Calculated properties

potassium lithium hafnium sulfide (K₂Li₂HfS₄) (C2/m) by GAM (remark: doubtful) => direction-averaged hole mass m_h (harmonic mean) 0.838 m_e
BaSrLa₂N₂O₂ (R3m), R3m ordered phase, 10% dissimilar pairs by optB88-vdW (remark: doubtful: it includes the strain energy of another functional's geometry) => energy difference ΔE with respect to the R3m arrangement having 40% dissimilar-atom pairs 53.29 meV atom⁻¹
yttrium niobium iridium antimonide (YNbIr₂Sb₂) (Pmn2₁) by HSE => V/N 21.2 Å³/atom
BeCaO2 (I-42d) by HSE => absorption edge at α = 10 μm⁻¹ 7.415 eV, reflectivity at 589 nm 7.814 %, n at 589 nm 1.776, extinction coefficient at 589 nm 0.000, n at 193 nm 2.062, extinction coefficient at 193 nm 0.000
Cd6SnSiNF (F-43m) by HISS => V/N 19.9 Å³/atom
In2Zn5 (R-3m) by GGA-PBEsol => crystal density 7.194 g/cm3, avg. NN distance r_NN 2.626 angstrom, unit cell dimension a 4.185 angstrom, length of lattice vector c 25.41 angstrom, average distance from the Zn site to its first coordination shell 2.728 angstrom
bismuth selenide (Bi₆Se₅) (C2/m) by GGA-PBEsol => frequency of the lowest Γ-point optical mode (negative values denote imaginary frequencies) -50.39 cm⁻¹
trimanganese silicide (Pm3̄m), at the lattice parameters of Mn₃Ge by r2SCAN+rVV10 => electronic density of states near the Fermi level (within about 0.2 eV) 0.641 states/eV per atom, avg. Fermi velocity v_F 2.686 10⁵ m/s, near-E_F spin polarization -50.83 %, highest spin moment of any atom 3.175 μB; vs measured: unstrained Mn3Si (DO3, Fm-3m): ordered moment = 1.72 μB (for Mn, B site)
WMoO6, sheet, +0.8% biaxial strain in its plane by TASK (remark: doubtful) => electron affinity (EA) 6.48 eV
Mo4Au (Fmmm) by OFR2 => electronic density of states near the Fermi level (within about 0.2 eV) 0.635 states/eV per atom
CdO (Fm-3m), +0.75% uniaxial strain along [001] by LDA (remark: without LO-TO splitting) => highest Γ-point phonon frequency 276 cm⁻¹; vs measured: unstrained CdO (rocksalt, Fm-3m): highest zone-centre phonon = 262 cm⁻¹ (infrared measurements)
BaPd₂AsSb (I4/mmm) by PET-OMAD-S (machine-learned potential) => bulk modulus B 82 GPa